Simulation summary

Ga2Cu5Au (space group I4/mmm), neutral Au antisite on the Ga site, calculated in a cell of 32 atoms | r2SCAN+SOC | near-Fermi-level density of states (DOS, window half-width ≈ 0.4 eV) 0.292 states/eV per atom
La2GaAl5 (space group Amm2), Cd substituting for Ga, 1 in 4 | r2SCAN | near-Fermi-level density of states (DOS, window half-width ≈ 0.4 eV) 0.342 states/eV per atom
Ti3S5Te (space group P3m1), Te-site P, site fraction 1/4 | vdW-DF-cx | near-Fermi-level density of states (DOS, window half-width ≈ 0.4 eV) 0.314 states/eV per atom
TaTi3C (space group C2/m), C-site B, site fraction 1/6 | SOGGA11 | near-Fermi-level density of states (DOS, window half-width ≈ 0.4 eV) 0.990 states/eV per atom
GaCoZr4 (space group P4/mcc) | LDA | near-Fermi-level density of states (DOS, window half-width ≈ 0.4 eV) 1.290 states/eV per atom
L12 TaIr3 (space group Pm-3m), Ag substituting for Ir, 1 in 24 | r2SCAN | near-Fermi-level density of states (DOS, window half-width ≈ 0.4 eV) 0.362 states/eV per atom
MoTaS4 (space group P-6m2), neutral Ta antisite on the Mo site, calculated in a cell of 24 atoms | LDA | near-Fermi-level density of states (DOS, window half-width ≈ 0.4 eV) 0.481 states/eV per atom
Zr2AuAl2 (space group C2/m), Pd substituting for Au, 16.7% Pd | r2SCAN | near-Fermi-level density of states (DOS, window half-width ≈ 0.4 eV) 0.586 states/eV per atom
La4Ba (space group I4/mmm), neutral La vacancy (next to 4 Ba and 8 La), calculated in a cell of 25 atoms | OFR2 | near-Fermi-level density of states (DOS, window half-width ≈ 0.4 eV) 1.681 states/eV per atom
Ra2LaOsO6 (space group Fm-3m), neutral Cu interstitial, 30-atom cell | PBEsol (remark: not the ground state) | near-Fermi-level density of states (DOS, window half-width ≈ 0.4 eV) 0.258 states/eV per atom | spin polarization near the Fermi level -17.98 % | net magnetic moment of the simulation cell (spin only) 7.975 Bohr magnetons | max. atomic spin moment ms 1.389 Bohr magnetons
NiCa2C2 (space group P-3m1), neutral Ni vacancy, calculated in a cell of 30 atoms | r2SCAN+rVV10 | near-Fermi-level density of states (DOS, window half-width ≈ 0.4 eV) 0.488 states/eV per atom
V2CaO4 (space group Cmcm) | mBEEF | near-Fermi-level density of states (DOS, window half-width ≈ 0.4 eV) 0.394 states/eV per atom | spin polarization near the Fermi level 99.98 % | max. atomic spin moment ms 1.976 Bohr magnetons; vs lab value: V2CaO4 (antiferromagnetic low-temperature phase, P21/c): ordered moment 1.06 μB (for V, neutron powder diffraction)
TaCs2Br2Cl2I2 (space group Fmmm) | HSE12s (remark: doubtful: a missing or small moment may come from starting with too little spin, or none) | near-Fermi-level density of states (DOS, window half-width ≈ 0.4 eV) 0.313 states/eV per atom
InAl2Cu3Y3 (space group Amm2) | AM05 | near-Fermi-level density of states (DOS, window half-width ≈ 0.4 eV) 0.543 states/eV per atom
SnAlCu14 (space group Amm2), neutral Cu vacancy (site 7 of 7), calculated in a cell of 48 atoms | PBEsol | near-Fermi-level density of states (DOS, window half-width ≈ 0.4 eV) 0.308 states/eV per atom
Sr2RhPt3Si4 (space group P-4m2), Eu substituting for Sr, 1 in 8 | PBEsol | near-Fermi-level density of states (DOS, window half-width ≈ 0.4 eV) 0.624 states/eV per atom | spin polarization near the Fermi level 25.39 % | net magnetic moment of the simulation cell (spin only) 6.914 Bohr magnetons | max. atomic spin moment ms 6.655 Bohr magnetons
Rh7Yb4Sb6 (space group Im-3m), Rh-site Au (6-fold site), site fraction 1/14 | PBEsol | near-Fermi-level density of states (DOS, window half-width ≈ 0.4 eV) 4.027 states/eV per atom
Sn3In5Au4 (space group Cm), In-site Al (site 3 of 5), site fraction 1/15 | r2SCAN | near-Fermi-level density of states (DOS, window half-width ≈ 0.4 eV) 0.321 states/eV per atom
L12 CuAu3, Au-site Pt, site fraction 1/24 | r2SCAN | near-Fermi-level density of states (DOS, window half-width ≈ 0.4 eV) 0.266 states/eV per atom
Au4Mg4Sr3 (space group Immm) | r2SCAN | near-Fermi-level density of states (DOS, window half-width ≈ 0.4 eV) 0.460 states/eV per atom
Ga2InAg (space group P4/mmm) | HSE06 | near-Fermi-level density of states (DOS, window half-width ≈ 0.4 eV) 0.324 states/eV per atom
Sc4GeC2Bi (space group P-6m2), C-site B, site fraction 1/8 | PBEsol (remark: doubtful: the cells may differ in a second way, such as a distortion that only some of them made, so their differences needn't come from the stated change) | near-Fermi-level density of states (DOS, window half-width ≈ 0.4 eV) 0.378 states/eV per atom
W2As3 (space group C2/m), Ni substituting for W (6-fold site), 1 in 12 | r2SCAN+rVV10 | near-Fermi-level density of states (DOS, window half-width ≈ 0.4 eV) 0.363 states/eV per atom
RhNb7 (space group R-3m), neutral Rh vacancy, calculated in a cell of 32 atoms | LDA | near-Fermi-level density of states (DOS, window half-width ≈ 0.4 eV) 1.005 states/eV per atom
PtRu2Ta (space group P4/mmm), neutral Ta antisite on the Pt site, calculated in a cell of 32 atoms | HSE06 | near-Fermi-level density of states (DOS, window half-width ≈ 0.4 eV) 0.486 states/eV per atom
PtTe2 (space group C2/m), Pt-site Nb, site fraction 1/12 | rVV10 | near-Fermi-level density of states (DOS, window half-width ≈ 0.4 eV) 0.407 states/eV per atom
AlPt2ScCa (space group I-4m2), neutral H in an interstitial position, calculated in a cell of 25 atoms | HSE06 | near-Fermi-level density of states (DOS, window half-width ≈ 0.4 eV) 0.405 states/eV per atom
SnNiFeO4 (space group Imma), Fe-site Cu, site fraction 1/4 | r2SCAN+rVV10 (remark: doubtful: the average over energy may be far from the value at the Fermi level itself, and can even change the other way) | near-Fermi-level density of states (DOS, window half-width ≈ 0.4 eV) 0.304 states/eV per atom
Sn4Ir6La (space group P-6m2), neutral Sn vacancy (9-fold site), calculated in a cell of 33 atoms | PBEsol | near-Fermi-level density of states (DOS, window half-width ≈ 0.4 eV) 0.654 states/eV per atom
NiTaGe (space group P-62m), neutral Ni vacancy, calculated in a cell of 27 atoms | r2SCAN | near-Fermi-level density of states (DOS, window half-width ≈ 0.4 eV) 0.575 states/eV per atom
PdCuLaSb2 (space group P4/nmm), neutral Sb vacancy (4-fold site), calculated in a cell of 40 atoms | vdW-DF3-opt2 | near-Fermi-level density of states (DOS, window half-width ≈ 0.4 eV) 0.411 states/eV per atom
Au2Sc3Mg (space group Pmc21), Mg-site Pb, site fraction 1/4 | mBEEF | near-Fermi-level density of states (DOS, window half-width ≈ 0.4 eV) 0.640 states/eV per atom